First-principles data

We ran PET-MAD-S 1.6 (machine-learned potential) on In4PAsSb2 (No. 160) and found that its K0 is 50 GPa.
When β′-ZnAu is calculated with PBEsol, the K0 is 142 GPa. In the lab, ZnAu (Pm-3m) shows a bulk modulus of 131.5 GPa (single crystal, from measured elastic constants).
When SnCdLi (No. 194) is calculated with PET-OMAD-S (machine-learned potential), the K0 is 52 GPa.
We ran PET-OMat-S (machine-learned potential) on MoSiC2 (No. 156) and found that its K0 is 205 GPa.
We ran PBEsol on Al3Ti (No. 25) and found that its K0 is 104 GPa. Experimentally, Al3Ti (tI8, I4/mmm) has a bulk modulus of 105.6 GPa (polycrystal, average of single-crystal constants).
When wurtzite InP is calculated with PBEsol, the K0 is 67 GPa. In the lab, InP (F-43m) shows a bulk modulus of 71 GPa (from measured elastic constants).
We ran PET-OMat-S (machine-learned potential) on Co10ZrCa (No. 191) and found that its K0 is 137 GPa.
We ran PBE on LaNiAl3 (I4mm) and found that its K0 is 85 GPa.
When Sc3Al2N5 (I4/mmm) is calculated with PBE, the K0 is 206 GPa.
When CsBr (No. 194) is calculated with PET-MAD-S 1.6 (machine-learned potential), the K0 is 8 GPa. As measured, CsBr (Pm-3m) has a bulk modulus of 15.8 GPa (single crystal, 286 K, from single-crystal elastic constants).
We ran LDA on cristobalite-like BPO4 and found that its K0 is 62 GPa. Measurements on it find a bulk modulus of 56 GPa (powder, high-pressure X-ray diffraction).
We ran PBE+D3(BJ) on WMo3S8 (Pmm2) and found that its K0 is 62 GPa.
When Sc5InN6 (No. 8) is calculated with PET-OMAD-S (machine-learned potential), the K0 is 159 GPa.
When VTaC (No. 156) is calculated with PET-OMat-S (machine-learned potential), the K0 is 221 GPa.
We ran CHGNet 0.3.0 (machine-learned potential) on FeSrOTe (No. 63) (remark: doubtful: it relaxed to a cell whose proportions differ from the given one's by over 8%) and found that its K0 is 35 GPa.
When TiRuS4 (No. 65) is calculated with PET-OMat-S (machine-learned potential), the K0 is 94 GPa.
We ran PBEsol on Sn (No. 221) and found that its K0 is 56 GPa. In experiments on Sn (tetragonal, I41/amd), the bulk modulus is 57 GPa (isothermal).
When Al2AgNi (No. 166) is calculated with EAM (force field) (remark: doubtful: it relaxed to a cell whose proportions differ from the given one's by over 8%), the K0 is 104 GPa.
When Cs2Te (Fm-3m) is calculated with PBE, the K0 is 10 GPa.
When NaCl-type RbH is calculated with PBE, the K0 is 11 GPa. In experiments on RbH (Fm-3m), the bulk modulus is 10 GPa (powder, high-pressure X-ray diffraction).
We ran LDA on Cd2AsI (No. 166) and found that its K0 is 53 GPa.
When rock-salt CrN (Fm-3m) is calculated with LDA (remark: not the ground state), the K0 is 343 GPa. Measurements on it find a bulk modulus of 257 GPa (powder, 300 K, synchrotron X-ray diffraction in a large-volume press).
We ran vdW-DF-cx on rock-salt NbN and found that its K0 is 331 GPa. In the lab, NbN (Fm-3m) shows a bulk modulus of 348 GPa.
When SnSi2O6 (C2) is calculated with AM05, the K0 is 36 GPa.
When Cd5MgS3Se3 (No. 156) is calculated with PET-MAD-S 1.6 (machine-learned potential), the K0 is 54 GPa.
When CaAsTe3 (R-3) is calculated with PBE+D3(BJ), the K0 is 15 GPa.
We ran PBE+D3 on InTe (No. 12) (remark: doubtful: it relaxed to a cell whose proportions differ from the given one's by over 8%) and found that its K0 is 24 GPa. In experiments on InTe (I4/mcm), the bulk modulus is 28.7 GPa (high-pressure diffraction).
When Zn2SSe (P3m1) is calculated with PBEsol, the K0 is 71 GPa.
We ran PET-OMat-S (machine-learned potential) on AlInYN3 (No. 156) and found that its K0 is 171 GPa.
We ran MACE-MPA-0 (machine-learned potential) on InSc2YN4 (No. 10) and found that its K0 is 174 GPa.
We ran PET-OMat-S (machine-learned potential) on NbZrO4 (No. 115) and found that its K0 is 163 GPa.
We ran MACE-MPA-0 (machine-learned potential) on Cr6GaAl (Pm-3) and found that its K0 is 182 GPa.